{"formula": "B2 nickel monoaluminide", "xc": "PET-OMAD-S (machine-learned potential)", "G_VRH [GPa]": 61.54, "aggregate Young's modulus Y (VRH) [GPa]": 163.1, "ΔE relative to the CuPt-type structure [meV/atom]": -231.8, "Poisson's ratio (Voigt–Reuss–Hill average)": 0.325, "polycrystalline longitudinal elastic wave velocity v_l [km/s]": 6.262, "transverse elastic wave velocity in the polycrystal [km/s]": 3.186, "experiment": "shear modulus 71.5 GPa (polycrystal, 295 K), Young's modulus 184 GPa (B2, 298 K), Poisson's ratio 0.318 (ultrasonic pulse-echo)"}
{"formula": "orthorhombic NiNa2O2", "sg": "Immm", "case": "+2% uniaxial strain along [100]", "xc": "DFT-LDA", "calculated band gap [eV]": 0.36}
{"formula": "rhombohedral MgCd3S3Se", "sg": "R3m", "xc": "PBEsol+U", "average electron effective mass [m0]": 0.14}
{"formula": "tetragonal Ru3NbTa2", "sg": "P4/mmm", "case": "-2% biaxial strain in the (001) plane", "xc": "DFT (PBE)", "ε_zz (z normal to the (001) plane) [%]": 2.206}
{"formula": "cubic PbHf", "sg": "Pm-3m", "xc": "LDA (VWN)", "mean density of states in a window of roughly ±0.2 eV centred on E_F [states/eV per atom]": 1.253, "average Fermi velocity [10⁵ m/s]": 3.412}
{"formula": "monoclinic Ge3Si3N8", "sg": "Pm", "xc": "DFT (PBEsol)", "reciprocal of the direction-averaged inverse hole effective mass [m0]": 1.311}
{"formula": "rhombohedral SnPbSb2", "sg": "R3m", "case": "at 2 GPa", "xc": "HSE06 hybrid DFT", "calculated band gap [eV]": 0.00}
{"formula": "ZnSnO3", "sg": "Pnma", "xc": "DFT (PBE)", "V/N [A^3/atom]": 11.5}